DFT results

Crystal; Symmetry; Case; expt.; Method; Remark; Result
Al7P3As4; R3m; neutral missing Al atom (site 5 of 7), 42-atom cell; -; DFT (r2SCAN); doubtful: the moment doesn't fit the electron count, so bands are partly filled on this k-mesh; "cell spin magnetic moment 1.667 μB; maximum site-projected spin moment 0.406 μB"
Zr4Sb2AsP; P-3m1; (11-20)-oriented surface, 5.7 Å film; -; vdW-DF-C09; -; work function 3.9 eV
SrAlSiH; P3m1; -; band gap = 0.63 eV (powder, optical absorption); GW (G0W0@r2SCAN); -; calculated electronic band gap 1.3 eV
LaRh2P2; P4/nmm; (100) surface, 10.4 Å film; -; vdW-DF3-opt2; doubtful: it includes the strain energy of another functional's geometry; surface energy per unit area 1.3 J m⁻²
Cs2ReFBr5; I4mm; (100) surface, 11.2 Å film; -; HISS; not the ground state; maximum site-projected spin moment 1.722 μB
D019 TiAl3; -; neutral missing Ti atom, 48-atom cell; -; DFT (PBEsol); -; electronic density of states near the Fermi level (within about 0.4 eV) 0.532 states/eV per atom
ZnGeO3; Pnma; (100)-oriented surface, 7.6 Å film; -; HSE12s; -; calculated lowest direct bandgap 3.696 eV
BaZrO3; I4/mcm; Pt substituting for Zr, 1 in 8; -; DFT-LDA; doubtful: it includes the strain energy of another functional's geometry; ΔE_sub 8.7 eV
WO2; Fm-3m; (110)-oriented surface, 13.8 Å film; -; HSE12s; -; electronic density of states near the Fermi level (within about 0.2 eV) 0.463 states/eV per atom
KGaSb4; Pnma; Al-on-Ga substitution, 1 in 8; -; SevenNet-l3i5 (machine-learned potential); -; ΔE_sub 0.0 eV
TaRu2In; P4/mmm; Tl-on-In substitution, 1 in 8; -; r2SCAN+D3(BJ)-ATM; doubtful: it includes the strain energy of another functional's geometry; ΔE_sub 1.3 eV
CoNiAs; F-43m; -; -; r2SCAN+rVV10; -; "electronic density of states near the Fermi level (within about 0.2 eV) 0.730 states/eV per atom; Fermi velocity averaged over the Fermi surface 3.165 10⁵ m/s"